First-principles data

BrF3 [Cmc2_1]
functional: PBE+D3(BJ)
volume: 17 Å3/atom
experiment: volume 16.07 Å³/atom (diffraction)

MgAg2SiS4 [I-4], +1.5% biaxial strain parallel to (001)
functional: HSE06@PBE
calculated band gap E_g: 2.9 eV

TiTa2NbC4 [P2/m]
functional: r2SCAN
DOS near E_F (about ±0.2 eV): 0.308 states/eV per atom

Pb2AlTaO6 [P4/mmm]
functional: SevenNet-l3i5 (machine-learned potential)
second-order elastic constant C44: 96.18 GPa
isotropic Poisson ratio (VRH): 0.265
polycrystalline longitudinal sound velocity: 5.607 km/s
polycrystalline shear wave velocity: 3.169 km/s
Debye temperature from elastic wave velocities: 451.0 K

LaNbO4 [P-4m2], in the YNbO4 lattice
functional: PBE
remark: without LO-TO splitting
highest-frequency Γ mode without LO–TO splitting: 700 cm-1
experiment: unstrained LaNbO4 (monoclinic fergusonite, C2/c): highest zone-centre phonon 803.4 cm⁻¹ (powder, 300 K, Raman spectroscopy)

WVN2 [P4/mmm]
functional: MACE-MPA-0 (machine-learned potential)
volume: 9 Å3/atom

Ta2O5 [Pmmn], +1.5% uniaxial strain along [010]
functional: PET-OMAD-S (machine-learned potential)
volume: 14 Å3/atom
experiment: unstrained Ta2O5 (Pmmm): volume 12.73 Å³/atom (diffraction)

KBiHf2O6 [Pmm2], uniaxial [100] strain of +3%
functional: PBE
electron effective mass: 1.43 mₑ

Ho2VMn5B2 [P4/mbm]
functional: PBE
heat of formation: -0.1 eV per atom

Ga7Te10 [R32], external pressure of 4 GPa
functional: PBEsol
electron effective mass: 0.29 mₑ

Sn3SiC4 [P-43m]
functional: r2SCAN
remark: doubtful: it includes the strain energy of another functional's geometry
heat of formation: 0.5 eV per atom

Nb3B4 [Immm], -3% biaxial strain in the (001) plane
functional: PET-OMAD-S (machine-learned potential)
elastic strain energy: 32.67 meV per atom
average of the two in-plane principal stresses (tension taken as positive): -17.84 GPa

GeSiS2Se2 [C2]
functional: mBJ
remark: doubtful
hole eff. mass (directional harmonic avg.): 0.835 mₑ

WZ InP, -3% biaxial (11-20) strain at constant perpendicular cell length
functional: PBEsol
electron effective mass: 0.08 mₑ
experiment: InP (P63mc): electron mass 0.078 m_e (nanostructure, along c, magneto-photoluminescence up to 29 T)

Ga4P3As [P-4m2], -0.8% biaxial strain parallel to (001)
functional: r2SCAN+D3(BJ)
volume: 21 Å3/atom

RuCoAl2 [P4/mmm]
functional: SevenNet-l3i5 (machine-learned potential)
volume: 13 Å3/atom

Zr2Ag [I4/mmm]
functional: r2SCAN
remark: without LO-TO splitting
highest-frequency Γ mode without LO–TO splitting: 203 cm-1

ZnSnN2 [R3m], +2.25% biaxial strain parallel to (11-20)
functional: PBE
volume: 15 Å3/atom

Pb2TiHfO6 [Pmm2], -2% biaxial strain parallel to (001)
functional: LDA
remark: doubtful
hole eff. mass (directional harmonic avg.): 0.453 mₑ

BaSrTi2O6 [Cm]
functional: PBEsol
remark: doubtful
hole eff. mass (directional harmonic avg.): 1.137 mₑ

CsTiCl3 [P63/mmc], -1% biaxial strain in the (0001) plane
functional: vdW-DF-cx
DOS near E_F (about ±0.2 eV): 0.555 states/eV per atom
spin polarization ratio near the Fermi energy: 88.17 %

Ga2S2Te [I4_1md], +1.2% biaxial strain parallel to (001)
functional: LDA
remark: doubtful
hole eff. mass (directional harmonic avg.): 0.495 mₑ

TiVC2 [P4/mmm]
functional: PBE
lowest q = 0 optical phonon frequency ν_opt (minus sign if imaginary): 279.1 cm-1

W2SeTe3 [P3m1], -2.4% biaxial (0001) strain at constant perpendicular cell length
functional: rev-vdW-DF2
mean nearest-neighbour distance: 2.667 Å
shortest bond length from Se to its first coordination sphere: 2.554 Å
longest Se bond length in the first coordination shell: 2.554 Å

MgMnSeTe [Pmm2]
functional: MS2
heat of formation: -0.8 eV per atom

Li3Mg [Fm-3m]
functional: PBE+SOC
DOS near E_F (about ±0.2 eV): 0.521 states/eV per atom
mean Fermi velocity ⟨v_F⟩: 7.406 10⁵ m/s

MgSc2GeO6 [P21/c], at 15 GPa
functional: r2SCAN+D3(BJ)
one-third of the trace of the high-frequency dielectric tensor: 4.211
static refractive index n(0) averaged over directions: 2.052

Ni4MgGe [P-6m2], external pressure of 15 GPa
functional: r2SCAN
volume: 11 Å3/atom

In2CTe [R-3m]
functional: SCAN
DOS near E_F (about ±0.2 eV): 0.315 states/eV per atom
mean Fermi velocity ⟨v_F⟩: 8.355 10⁵ m/s

Sc2Te3, sheet, uniaxial strain of +2% parallel to the shortest primitive vector
functional: LDA
remark: without LO-TO splitting
highest-frequency Γ mode without LO–TO splitting: 255 cm-1

HfW5N6 [C2/m]
functional: MS2
remark: doubtful: it includes the strain energy of another functional's geometry
heat of formation: -0.2 eV per atom

SiO2 [I4_1/amd]
functional: WC
heat of formation: -2.8 eV per atom
experiment: SiO2 (alpha, P3121): formation enthalpy -910.94 kJ/mol, or -3.1471 eV/atom (298 K)